Formula	Symmetry	System	observed	Method	Remark	Result
AgInO<sub>2</sub>	R-3m	-	-	DFT-PBEsol	doubtful	density of states within about 0.2 eV of the Fermi level 0.091 states/eV per atom
ScYAl2O6	P-3m1	-	-	MACE-MPA-0 (machine-learned potential)	-	volume 11.3 Å³ per atom
SnZnSSe	-	nanosheet	-	PET-MAD-S 1.6 (machine-learned potential)	doubtful: it relaxed to a cell whose proportions differ from the given one's by over 8%; without LO-TO splitting	highest zone-center phonon frequency 332 cm⁻¹
B<sub>2</sub>NP	P3m1	-	-	MACE-MPA-0 (machine-learned potential)	-	volume 9.1 Å³ per atom
Cu<sub>2</sub>Sb	P4/nmm	under biaxial strain of -0.75% in the (001) plane	-	DFT-PBE	-	strain normal to the (001) plane 0.643 %
InAlO<sub>3</sub>	R3m	-	-	DFT-PBE	without LO-TO splitting	highest zone-center phonon frequency 630 cm⁻¹
LiH	Fm-3m	+3.6% shear strain between [110] and [001]	-	GW (G0W0 from PBE)	-	theoretical smallest direct gap 4.829 eV
Li<sub>2</sub>AuBi	F-43m	P = 2.5 GPa	Li2AuBi (F-43m) at ambient pressure: volume = 18.38 Å³/atom (diffraction)	DFT-PBE	-	volume 18.9 Å³ per atom
MgCdHgSe<sub>3</sub>	P3m1	under biaxial strain of -1.6% in the (11-20) plane	-	DFT-r2SCAN	-	mean electron effective mass 0.08 electron masses
InAlB<sub>2</sub>As<sub>4</sub>	R3m	-	-	DFT-PBE	-	density 4.824 g/cm³; mean distance to the nearest neighbour 2.238 Å; lattice constant a 3.797 Å; lattice constant c 38.31 Å
MgYAuPb	F-43m	under biaxial strain of -1% in the (001) plane	-	SevenNet-0 (machine-learned potential)	without LO-TO splitting	highest zone-center phonon frequency 174 cm⁻¹
ScInN<sub>2</sub>	P4/mmm	-	-	DFT-PBEsol	doubtful	mean electronic relative permittivity 10.88
rock-salt ZrN	Fm-3m	-	shear modulus = 157 GPa (cubic rocksalt), Young's modulus = 510 GPa (fcc), C11 = 471 GPa (rock salt), C12 = 88 GPa (rock salt)	DFT (LDA)	-	density of states within about 0.2 eV of the Fermi level 0.309 states/eV per atom; mean Fermi velocity 10.77 10⁵ m/s; shear modulus (Hill average) 178.0 GPa; Young's modulus (Hill average) 442.3 GPa; elastic constant C11 640.2 GPa; elastic constant C12 109.3 GPa
Sr<sub>2</sub>PbTiO<sub>6</sub>	I4/m	-	-	MACE-MPA-0+D3(BJ) (machine-learned potential)	without LO-TO splitting	highest zone-center phonon frequency 724 cm⁻¹
Ge<sub>2</sub>SSe	R-3m	-	-	DFT-PBEsol	-	shear modulus (Hill average) 50.81 GPa; Young's modulus (Hill average) 122.3 GPa; elastic constant C11 132.6 GPa; elastic constant C12 28.25 GPa; elastic constant C13 46.07 GPa; elastic constant C33 113.0 GPa
BeCl<sub>2</sub>	Ibam	keeping the BeBr<sub>2</sub> lattice	-	DFT (LDA)	-	mean electron effective mass 0.36 electron masses
Ba<sub>2</sub>OI<sub>2</sub>	Cmmm	-	-	RPBE	-	mean electron effective mass 0.72 electron masses
ZrTi<sub>3</sub>N<sub>4</sub>	P4/mmm	-	-	DFT-r2SCAN	-	density of states within about 0.4 eV of the Fermi level 0.403 states/eV per atom
SrHfSb2Te2	P4mm	-	-	PET-OMat-S (machine-learned potential)	without LO-TO splitting	highest zone-center phonon frequency 138 cm⁻¹
Ga<sub>3</sub>NSe<sub>3</sub>	P-62m	-	-	HSE06@PBE	-	theoretical band gap 2.02 eV
AgAuO	P4/mmm	-	-	DFT-r2SCAN	-	density of states within about 0.2 eV of the Fermi level 0.223 states/eV per atom; mean Fermi velocity 7.531 10⁵ m/s
Pt<sub>2</sub>CuAl	P4/mmm	-1.5% axial strain in the [110] direction	-	DFT (LDA)	-	volume 13.3 Å³ per atom
SrMgNb<sub>2</sub>O<sub>6</sub>	P4/mmm	-	-	RPBE	-	density of states within about 0.2 eV of the Fermi level 0.313 states/eV per atom
spinel MgAl<sub>2</sub>S<sub>4</sub>	-	under biaxial strain of +1% in the (001) plane	unstrained MgAl2S4 (Pnma): volume = 19.10 Å³/atom (diffraction)	MACE-MPA-0 (machine-learned potential)	-	volume 19.3 Å³ per atom
O3-LiCoO₂	-	-	-	DFT-PBEsol	-	hole mass (harmonic mean over directions) 4.128 m_e
wurtzite AlN	P6<sub>3</sub>mc	uniaxially strained by +2% along [0001], zero transverse strain	unstrained AlN (wurtzite, P63mc): band gap = 6.0 eV (300 K)	GW (G0W0 from LDA)	-	theoretical smallest direct gap 5.577 eV
CaCeFe2O6	R32	at 2 GPa	-	DFT-PBEsol	-	theoretical band gap 0.00 eV
LiCuH<sub>2</sub>	R-3m	initially C2/m	-	DFT-PBE	doubtful	hole mass (harmonic mean over directions) 0.172 m_e
Mg3Zn4O7	Cm	Cm order with 48% unlike pairs	-	DFT-r2SCAN	-	theoretical smallest direct gap 2.123 eV
Ge<sub>2</sub>Sn<sub>2</sub>STe<sub>3</sub>	Pmmm	-	-	DFT-PBEsol	-	volume 26.5 Å³ per atom
Ga2AlSbAs2	Cm	-	-	DFT-r2SCAN	-	theoretical smallest direct gap 1.004 eV
bcc In	-	-	In (fct, I4/mmm): bulk modulus = 41.1 GPa	vdW-DF-cx	-	bulk modulus 38 GPa